Within LDA, ZrTiSi4 (space group Amm2) (-1.2% biaxial strain in the (100) plane) is found to have a unit-cell parameter a of 3.615 Å, a unit cell dimension b of 3.529 Å, a unit-cell edge length c of 13.79 Å, a calculated density of 4.748 g/cm^3, a mean nearest-neighbour distance of 2.509 Å and a shortest Si nearest-neighbour distance of 2.389 Å.
ordered CdS0.25Se0.25Te0.5 (space group No. 156) ([0001] axis strained uniaxially by -1%) was studied in optB88-vdW, where its energy relative to the unstrained structure equals 0.451 meV per atom and its uniaxial tensile stress (negative in compression) equals -0.462 GPa.
Within PET-OMAD-S (machine-learned potential), ordered InBr0.5I0.5 (space group No. 8) (+2% biaxial strain parallel to (001), zero out-of-plane strain) is found to have an energy relative to the unstrained structure of 3.336 meV per atom and an average in-plane stress (tensile positive) of 0.761 GPa.
A two-dimensional (2D) nanosheet of Mo4S3O5 was studied in PET-OMat-S (machine-learned potential) (remark: without LO-TO splitting), where its maximum zone-center phonon frequency (no LO-TO splitting) equals 621 cm-1.
ordered PbSe0.5Te0.5 (space group No. 123) (ordered, space group P2/m, 67% unlike pairs) was studied in PBEsol, where its total-energy difference E − E(ordered R-3m) equals 27.47 meV per atom.
ordered Hf0.75Zr0.25S1.5Se0.5 (space group No. 6) (+4.5% biaxial strain parallel to (001)) was studied in HSE06, where its calculated Eg equals 1.5 eV.
Nb2WTiO8 (space group No. 6) was studied in LDA (remark: doubtful: it includes the strain energy of another functional's geometry), where its formation enthalpy equals -2.8 eV per atom.
ordered Mg0.2Zn0.8O (space group No. 160) was studied in PBE+D3, where its calculated direct band gap equals 0.952 eV. Experiment gives Mg0.2Zn0.8O (alloy, Fm-3m) a smallest direct gap of 4.73 eV (film, abstract says band gap).